tetragonal La$_{2}$Y$_{2}$Sc$_{3}$AlO$_{12}$ (P$\bar{4}$, tetragonal) was studied in PBE+rVV10L (remark: doubtful: it includes the strain energy of another functional's geometry), where its energy of formation equals -3.46 eV per atom. rhombohedral Sc$_{2}$Al$_{3}$In$_{3}$O$_{12}$ (R3, rhombohedral) was studied in DFT-PBEsol, where its energy of mixing from ScIn3O6 and ScAl3O6 in the R3 structure equals 37.45 meV/atom. Within MS2, the (1 1 0) facet of zinc-blende GaP (7.8 Å thick film) (remark: doubtful: it includes the strain energy of another functional's geometry) is found to have a surface energy of 0.87 J/m². When it is measured, the surface energy is 0.94 J/m² ((110) face, fracture energy, fracture experiments). HfNbC2 (P4/mmm) was studied in DFT-PBEsol, where its lattice constant a equals 3.201 Å and its lattice constant c equals 4.516 Å. A neutral Cd vacancy (site 3 of 3) in CdZnS2 (Pm) (24-atom cell) was studied in PBE+D3(BJ)+U (remark: doubtful: the moment doesn't fit the electron count, so bands are partly filled on this k-mesh), where its calculated widest gap near the Fermi level equals 1.561 eV and its calculated gap between filled and empty levels equals 0.000 eV. Within DFT-PBE, monoclinic NaLiCO$_{3}$ (C2/m, monoclinic) is found to have a mean electron mass of 0.70 electron masses. Within PET-MAD-S 1.6 (machine-learned potential), a two-dimensional structure of monoclinic YCI (C2/m, monoclinic) (layer count 1) (remark: doubtful: it includes the strain energy of another functional's geometry) is found to have an energy of formation of -1.16 eV per atom. The (0 1 0) facet of m-ZrO$_{2}$ (5.2 Å thick film) was studied in rigid-ion Morse (force field), where its surface energy equals 3.77 J/m². Experimentally, ZrO2 (monoclinic, P21/c) has a mean surface energy of 2.9 J/m² (surface enthalpy, hydrated surface, averaged over facets, calorimetry on nanoparticles). Within DFT (LDA), monoclinic Hf$_{2}$CN (C2/m, monoclinic) is found to have a density of states within about 0.4 eV of the Fermi level of 0.259 states/eV per atom. Within DFT-PBE, ScAlO3 (Cm) is found to have a volume of 11.1 Å³ per atom. Measurements on ScAlO3 (Pnma) find a volume of 9.30 Å³/atom (diffraction). Within DFT-PBE, the (10-11) surface of Mn4Cu (R-3m) (4.2 Å film) (remark: doubtful) is found to have a density of states within about 0.2 eV of the Fermi level of 1.362 states/eV per atom. A sheet of BAs (P63/mmc) (2 layers) was studied in rev-vdW-DF2, where its mean distance to the nearest neighbour equals 1.958 Å, its height between the outermost atoms equals 3.712 Å and its mean spacing of the layers equals 3.699 Å. Within PBE+D3(BJ), a neutral bismuth-site vacancy in tetragonal BiF$_{5}$ (I4/m, tetragonal) (24-atom supercell) is found to have a net spin moment of the cell of 1 μB and a largest spin moment on one atom of 0.145 μB. The (0001) facet of rhombohedral LuOF (R$\bar{3}$m, rhombohedral) (6.2 Å thick film) was studied in LDA (VWN), where its calculated band gap equals 4.28 eV. Within WC, monoclinic Ti$_{5}$NiPd$_{2}$Si$_{8}$ (Pm, monoclinic) (remark: doubtful: it includes the strain energy of another functional's geometry) is found to have an energy of mixing from Ti5Pd3Si8 and Ti5Ni3Si8 in the Pm structure of 10.77 meV/atom. Within PBE+D3(BJ), a sheet of Hf2VS6 (C2/m) (1 layer) is found to have a mean distance to the nearest neighbour of 2.458 Å, a height between the outermost atoms of 2.999 Å, a lattice constant a of 3.497 Å and a lattice constant b of 18.16 Å. Within DFT-PBEsol, the (0001) facet of alpha-quartz SiO$_{2}$ (P3$_{2}$21, trigonal) (9.1 Å thick film) is found to have an ionization potential of 8.37 eV. When SiO2 (amorphous) is measured, the ionisation energy is 9.4 eV. Within MACE-MPA-0 (machine-learned potential), WGeSi (P4/mmm) is found to have an energy of formation of -0.10 eV per atom. Within DFT (r2SCAN), substitutional aluminum on the ruthenium site in tetragonal RuIrO$_{4}$ (P$\bar{4}$2$_{1}$m, tetragonal) (1-in-4 replacement) is found to have a substitution energy of -4.73 eV. Within PET-OMat-S (machine-learned potential), the (1 0 0) facet of tetragonal PtCuAl$_{4}$ (I422, tetragonal) (9.2 Å thick film) is found to have a surface energy of 1.23 J/m². Within PET-OMAD-S (machine-learned potential), the (11$\bar{2}$0) facet of trigonal InGaNAs (P3m1, trigonal) (7.6 Å thick film) is found to have a surface energy of 0.54 J/m². Within DFT-PBEsol, a neutral tantalum-site vacancy in orthorhombic TiTaAl$_{6}$ (Cmmm, orthorhombic) (32-atom supercell, elemental reference states) is found to have a defect formation energy of 2.19 eV. Within DFT-PBE, the (11$\bar{2}$0) facet of hexagonal NbMoN$_{2}$ (P6$_{3}$/mmc, hexagonal) (7.2 Å thick film) is found to have a mean distance to the nearest neighbour of 2.112 Å, a distance between the film's outermost nuclei of 5.588 Å and a shortest distance between two atoms of 2.027 Å. Within DFT (LDA), CdHgZr2S6 (R32) (remark: doubtful: it includes the strain energy of another functional's geometry) is found to have an energy of mixing from HgZrS3 and CdZrS3 in the R-3c structure of 0.266 meV/atom.